Computed values

Crystal; Space group; Case; experiment; Functional; Volume [Å³ per atom]
Rb2HgF6; #225; -; -; r²SCAN; 17.9
Cd2Zn2Se3Te; #160; -; -; Stillinger-Weber (force field); 26.6
WAs2; #12; biaxially strained by +0.5% in the (001) plane; -; MS-B86bl; 16.9
CdHg6S7; #160; -; -; Stillinger-Weber (force field); 25.1
MoRu2Zn; #225; P = 10 GPa; -; r²SCAN; 13.5
Hf2SiN; P63/mmc; -; -; LDA; 14.2
Y2Fe2CSi2; #12; P = 3 GPa; -; PET-OMat-S (machine-learned potential); 15.0
NbWSnP; Imm2; -; -; HSE06; 17.5
BaFeSO6; P312; -; -; PBEsol; 12.4
Ba2CoSn; #160; -; -; HSE06; 44.0
MgZn2AsClI2; #6; -; -; PET-OMAD-S+D3(BJ) (machine-learned potential); 27.6
ScSiTe3; #162; -; -; rVV10; 31.1
CdTiO3; #161; -; CdTiO3 (Pna21): volume = 11.03 Å³/atom (diffraction); r2SCAN+D3(BJ); 11.2
Ti4RuPd; #123; -; -; r²SCAN; 15.5
RbCsPtF6; #149; -; -; SOGGA; 22.0
MoPt; Pmma; -; -; PET-OMAD-S (machine-learned potential); 14.9
SrRh2B2N; #139; -; -; LDA; 12.1
CdGe3I8; #166; -; -; LDA; 34.0
Ti3HfC3N; #38; -; -; AM05; 10.3
MgHgTh2N4; #25; -; -; HSE06; 16.3
ZrGeO4; #65; biaxially strained by -1.5% in the (001) plane; unstrained ZrGeO4 (I41/a): volume = 10.41 Å³/atom (diffraction); rigid-ion Morse (force field); 10.8
wurtzite ZnTe; P63mc; -; volume = 27.59 Å³/atom (diffraction); PET-OMat-S (machine-learned potential); 29.6
Ba2GdTaO6; #225; -; -; SevenNet-0 (machine-learned potential); 15.9
MgSc2InN; #123; -; -; N12; 16.7